According to PBEsol, TlAuNBi [R3m] (at 3 GPa) has a density of states at the Fermi level of 0.660 states/eV per atom and a mean carrier speed at the Fermi energy of 6.648 10⁵ m/s.
According to PBEsol, orthorhombic WTaAg₂ [#44] (pressure: 3 GPa) has a DOS near EF (about ±0.2 eV) of 0.947 states/eV per atom and a mean carrier speed at the Fermi energy of 2.753 10⁵ m/s.
At the PET-OMat-S (machine-learned potential) level, body-centered cubic elemental silver shows a mean atomic volume of 17.9 Å3/atom. When Ag (Fm-3m) is measured, the volume is 17.05 Å³/atom (293 K, diffraction).
According to PBEsol, tetragonal TaVCo₂ [#123] has a density ρ of 11.59 g/cm3, an average nearest-neighbor distance of 2.473 Å, a lattice constant a of 2.788 Å, a c-axis lattice parameter of 6.448 Å and an average Co-site bond length (13 nearest neighbors) of 2.638 Å.
According to MACE-MPA-0 (machine-learned potential), hexagonal LaGa₂ [#191] (in the LaCu₂ lattice) has a lowest zone-center optical phonon frequency (negative if imaginary) of 60.40 cm-1.
According to vdW-DF, Li2InBiS4 [C2/m] has a mean atomic volume of 21.8 Å3/atom.
According to PBEsol, Zn3S2Se [P2/m] has a calculated VBM–CBM gap of 0.00 eV.
At the WC level, monoclinic TaNbC [#6] (remark: doubtful: it includes the strain energy of another functional's geometry) shows a formation energy of -0.62 eV per atom.
At the PBE level, hexagonal LaAgNi [#187] shows a formation energy of -0.23 eV per atom.
At the rev-vdW-DF2 level, monoclinic Ge₄OS₃ [#6] shows a lattice constant a of 4.426 Å, a unit cell dimension b of 3.513 Å, a c-axis lattice parameter of 10.19 Å, a density ρ of 4.225 g/cm3, an average nearest-neighbor distance of 2.266 Å and an angle β between the conventional lattice vectors a and c of 92.95 deg.
According to PBE+D3(BJ), triclinic ordered BeI₁.₂₅Br₀.₇₅ [#1] (pressure: 0.5 GPa) (remark: doubtful) has an electron effective mass of 0.90 m₀.
According to LDA, MgMnO2 [P4/mmm] (remark: not the ground state) has a magnetic moment per atom of 0.77 μB/atom.
According to vdW-DF2, trigonal Ti₂HfCN₂ [#156] has a DOS near EF (about ±0.2 eV) of 0.412 states/eV per atom.
At the TPSS level, monoclinic TiReS₂Se₂ [#6] (remark: doubtful: it includes the strain energy of another functional's geometry) shows a formation energy of -0.66 eV per atom.
According to r2SCAN, tetragonal Cr₂FeRuN [#123] (pressure: 3 GPa) has a DOS near EF (about ±0.2 eV) of 1.114 states/eV per atom.
At the MACE-MPA-0 (machine-learned potential) level, orthorhombic TaTiN₂ [#44] shows a Voigt–Reuss–Hill shear modulus of 147.9 GPa, a Young's modulus E in the Hill approximation of 385.8 GPa, a Poisson's ratio (Hill) of 0.305, a polycrystalline longitudinal sound velocity of 7.147 km/s, a polycrystalline transverse sound velocity of 3.788 km/s and a Debye temperature derived from elastic moduli of 578.4 K.